When NiPd3Si4 (space group #6) is calculated with LDA, the mean density of states in a window of roughly ±0.4 eV centred on E_F is 0.294 states/eV per atom. We ran AM05 on Ga5N2Sb3 (space group Cm) and found that its mean density of states in a window of roughly ±0.4 eV centred on E_F is 0.147 states/eV per atom. We ran r²SCAN on Pt8Zr (space group #12) and found that its mean density of states in a window of roughly ±0.4 eV centred on E_F is 0.814 states/eV per atom. When a neutral Mg-on-Sc antisite in MgSc2Al9 (space group P4/mmm) (48-atom cell) is calculated with r²SCAN, the mean density of states in a window of roughly ±0.4 eV centred on E_F is 0.344 states/eV per atom. When MoFe4 (space group P-1) is calculated with GGA-PBEsol, the mean density of states in a window of roughly ±0.4 eV centred on E_F is 0.798 states/eV per atom, the spin polarization P close to the Fermi level is 5.99 %, the Voigt–Reuss–Hill shear modulus is 97.72 GPa, the aggregate Young's modulus Y (VRH) is 256.9 GPa, the maximum local spin moment is 2.186 μB and the Poisson's ratio (Hill) is 0.315. When a neutral Se vacancy (site 1 of 3) in HfZrSe3Te (space group P-3m1) (36-atom cell) is calculated with r²SCAN+D3(BJ), the mean density of states in a window of roughly ±0.4 eV centred on E_F is 0.338 states/eV per atom. When Hf3Zr3FeBi2 (space group P-62m) is calculated with HSE03, the mean density of states in a window of roughly ±0.4 eV centred on E_F is 0.669 states/eV per atom, the Voigt–Reuss–Hill shear modulus is 66.21 GPa, the aggregate Young's modulus Y (VRH) is 167.3 GPa, the C11 is 194.6 GPa, the C12 is 88.40 GPa and the C13 is 77.82 GPa. We ran GGA-PBEsol on CoPt3 (space group P-6m2) and found that its mean density of states in a window of roughly ±0.4 eV centred on E_F is 1.168 states/eV per atom, its spin polarization P close to the Fermi level is -41.12 % and its maximum local spin moment is 2.070 μB. Experiment gives CoPt3 (Pm-3m) an ordered moment of 1.64 μB (for Co, polarized neutron diffraction). When the neutral Al vacancy (site 1 of 7) in Al7Ni4Co3 (space group #6) (28-atom cell) is calculated with MS-B86bl, the mean density of states in a window of roughly ±0.4 eV centred on E_F is 0.505 states/eV per atom. We ran HSE06 on an Al atom occupying a Ge lattice site (5-fold site) in ZrNi2Ge2 (space group #129) (1 in 16) (remark: doubtful: it relaxed to a cell whose proportions differ from the given one's by over 8%) and found that its mean density of states in a window of roughly ±0.4 eV centred on E_F is 0.341 states/eV per atom. When Zn3AuMg2 (space group #166) is calculated with r²SCAN, the mean density of states in a window of roughly ±0.4 eV centred on E_F is 0.236 states/eV per atom. When the neutral Mg vacancy in NiRhMg4 (space group #97) (24-atom cell) is calculated with HSEsol, the mean density of states in a window of roughly ±0.4 eV centred on E_F is 0.327 states/eV per atom.